Q: What does HSE06 give for K2Si2O5 [Cc]?
A: The computed band gap is 6.08 eV.

Experimentally, Sr2RuO4 (I4/mmm) has a = 3.87, c = 12.74 Å (K2NiF4 type).
Q: What does revTPSS give for layered perovskite Sr2RuO4?
A: The lattice constant a is 3.869 Å and the lattice constant c is 12.759 Å.

In the lab, CuGaO2 (R-3m) shows a = 2.977, c = 17.171 Å (delafossite).
Q: What does r²SCAN give for 3R-CuGaO2?
A: The lattice constant a is 2.966 Å and the lattice constant c is 17.149 Å.

As measured, CaCO3 (R-3c) has a bulk modulus of 67 GPa (powder, synchrotron X-ray diffraction to 1.75 GPa).
Q: What does HSEsol, Reuss's bound, as under hydrostatic pressure give for calcite CaCO3?
A: The bulk modulus is 80 GPa.

Task: estimate the vdW-DF2 result for CaI2 [P-3m1].
Answer: volume 43.6 Å³/atom

Experimentally, TaB2 (P6/mmm) has a formation enthalpy of -209.2 kJ/mol (hexagonal, 298 K).
Q: What does vdW-DF-cx give for AlB2-type TaB2 [P6/mmm]?
A: The formation energy is -0.69 eV/atom.

In experiments on FeB (Pnma), a = 5.501, b = 2.948, c = 4.06 Å (powder X-ray diffraction, on the paper's own axes).
Task: estimate the r²SCAN result for β-FeB [Pnma].
Answer: lattice constant a 5.492 Å, lattice constant b 2.924 Å and lattice constant c 4.047 Å

Experiment gives In2O3 (Ia-3) a bulk modulus of 184 GPa (powder, synchrotron XRD in diamond anvil cell at room temperature).
Q: What does AM05 give for bixbyite In2O3 [Ia-3]?
A: The bulk modulus is 156 GPa.

In experiments on GdScO3 (Pnma), the volume is 12.47 Å³/atom (diffraction).
Q: What does r²SCAN+D3 give for perovskite GdScO3?
A: The volume is 12.4 Å³/atom.

Task: estimate the LDA result for sodium beta-alumina (NaAl11O17).
Answer: formation energy -3.31 eV/atom

Q: What does PBEsol give for langasite-type Ca3Ga3TaSi2O14?
A: The formation energy is -2.72 eV/atom.

Measurements on BeAl6O10 (phase not stated) find a formation enthalpy of -1344.9 kcal/mol, or -3.4306 eV/atom (298 K).
Q: What does PBE give for BeAl6O10 [P21/c]?
A: The formation energy is -2.96 eV/atom.

In experiments on CuSbS2 (Pnma), the smallest direct gap is 1.6 eV (300 K, optical absorption).
Task: estimate the HSE06+D3 result for chalcostibite CuSbS2.
Answer: computed least direct gap 1.88 eV

Task: estimate the revPBE+D3 result for 6H-perovskite Ba3ZnSb2O9.
Answer: electronic permittivity 4.33

Experiment gives CsI (Pm-3m) an electronic permittivity of 3 (mid-infrared, as embedding medium).
Q: What does r²SCAN0 give for CsCl-type CsI?
A: The electronic permittivity is 2.98.

Q: What does AM05 give for LuSi [Cmcm]?
A: The volume is 19.4 Å³/atom.